DFT results

Formula, Symmetry, Functional, Calculated band gap E_g [eV], measured
YScO3, Ibca, G0W0 with spin-orbit coupling, 6.2, "YScO3 (phase not stated): band gap = 5.8 eV (film, co-sputtered on Ge)"
CaHfN2, R-3m, hybrid DFT (HSE06), 1.4, -
Rb2KZn2F7, I4/mmm, hybrid DFT (HSE06), 6.6, -
Ca2Fe7O11, C2/m, r²SCANh, 1.1, -
CaY2Te4, P2/m, hybrid DFT (HSE06), 1.2, -
C6H10S, C2/c, evGW0, 7.0, -
Sb10Se3, R-3m, hybrid DFT (HSE06), 0.0, -
Cs2RbYBr6, Fm-3m, hybrid DFT (HSE06), 5.5, -
Mg2Co5B4, Pbam, DFT (r2SCAN), 0.0, -
VCo2Ni, R-3m, DFT (r2SCAN), 0.0, -
Ba2ZnTeO6, Fm-3m, hybrid DFT (HSE06), 2.6, "Ba2ZnTeO6 (12-layer polytype, R-3m): band gap = 3.52 eV (powder, UV-visible absorption)"
Sb4Te3Se3, R3m, hybrid DFT (HSE06), 0.3, Sb2Se1.5Te1.5 (alloy): optical gap = 0.09 eV (optical properties)